Simulation summary

vdW-DF3-opt2 gives rubidium oxide (R-3m, rhombohedral) an E_exfol of 7.9 meV/Å².
r2SCANh gives defect chalcopyrite zinc indium selenide an average volume per atom of 27.4 Å^3/atom. In experiments on it, the volume is 26.60 Å³/atom (diffraction).
DFT-HSE06 gives K2CsAs (Fm-3m, cubic) a formation energy per atom of -0.32 eV/atom.
DFT-r2SCAN gives ZrTlSe2 (P6_3/mmc, hexagonal) a K0 of 51 GPa.